First-principles data

r²SCAN run on YIr2P [I41/amd] finished: volume = 17.2 Å³/atom
r2SCAN+rVV10 run on monoclinic calcium plutonium chloride CaPu2Cl8 [C2/m] finished: volume = 26.1 Å³/atom
r²SCAN run on La2MgN2Cl2 [I4/mmm] finished: volume = 18.7 Å³/atom
r²SCAN run on orthorhombic Y-Sn compound YSn3 [Amm2] finished: volume = 27.0 Å³/atom
r²SCAN run on TaFeRuGa [F-43m] finished: volume = 13.7 Å³/atom
r2SCAN+rVV10 run on orthorhombic BaCeAgSe2S [Cmcm] finished: volume = 27.0 Å³/atom
r2SCAN+rVV10 run on rhombohedral AlSiPo [R-3m] finished: volume = 28.5 Å³/atom
r²SCAN run on YSc3Ag2 [Pmc21] finished: volume = 23.1 Å³/atom
r2SCAN+U run on monoclinic LiNiSi4O10 [P2/c] finished: volume = 13.7 Å³/atom
r2SCAN+U run on triclinic potassium manganese fluoride KMnF6 [P-1] finished: volume = 13.5 Å³/atom
r²SCAN run on monoclinic magnesium iridium germanide Mg4IrGe [C2/c] finished: volume = 20.6 Å³/atom
r²SCAN run on orthorhombic Eu2AlSbO7 [Imma] finished: volume = 12.1 Å³/atom
r2SCAN+U+rVV10 run on TlVAsI6 [P312] finished: volume = 38.6 Å³/atom
r²SCAN run on tetragonal Ti-Mo-Ir compound Ti5MoIr4 [P4/mmm] finished: volume = 15.0 Å³/atom
r²SCAN run on monoclinic lanthanum gold silicide La3Au7Si4 [C2/m] finished: volume = 20.2 Å³/atom
r²SCAN run on monoclinic thallium ruthenium tungsten oxide Tl2RuW3O12 [C2/m] finished: volume = 15.0 Å³/atom
r2SCAN+rVV10 run on monoclinic lanthanum magnesium telluride La4MgTe7 [Cm] finished: volume = 34.5 Å³/atom
r2SCAN+rVV10 run on C14H10Co2O10 [P-1] finished: volume = 11.6 Å³/atom
r²SCAN run on tetragonal calcium palladium phosphide CaPd4P2 [P42/mnm] finished: volume = 16.0 Å³/atom
r²SCAN run on orthorhombic calcium chromium sulfide CaCr2S4 [Imma] finished: volume = 19.5 Å³/atom
r²SCAN run on monoclinic manganese arsenide MnAs2 [C2/m] finished: volume = 17.0 Å³/atom
r²SCAN run on cubic rubidium lithium yttrium fluoride Rb2LiYF6 [Fm-3m] finished: volume = 15.5 Å³/atom
r2SCAN+rVV10 run on monoclinic C17H17BrO5 [P21] finished: volume = 9.4 Å³/atom
r²SCAN run on NbAl2 [Cmmm] finished: volume = 16.1 Å³/atom
r²SCAN run on tetragonal vanadium ruthenium boride V2RuB2 [P4/mbm] finished: volume = 9.9 Å³/atom
r²SCAN run on tetragonal Sr-Sc-Pt-In compound SrScPt2In [I-4m2] finished: volume = 22.9 Å³/atom
r²SCAN run on tetragonal Zr-Ru-Ir compound Zr4RuIr3 [I4/mmm] finished: volume = 17.8 Å³/atom
r²SCAN run on tetragonal barium nickel germanide BaNiGe3 [I4mm] finished: volume = 20.3 Å³/atom
r²SCAN run on Ni2In-type calcium hydride [P63/mmc] finished: volume = 11.1 Å³/atom; vs measured: CaH2 (Pnma): volume = 12.25 Å³/atom (150 K, diffraction)
r2SCAN+U run on cubic rubidium silver copper fluoride RbAg4Cu3F12 [Im-3] finished: volume = 14.6 Å³/atom
r²SCAN run on tetragonal actinium tungsten molybdenum nitride Ac2WMoN6 [P4mm] finished: volume = 13.7 Å³/atom
r²SCAN run on monoclinic K3Yb(SO4)3 [Cc] finished: volume = 15.2 Å³/atom; vs measured: volume = 14.90 Å³/atom (diffraction)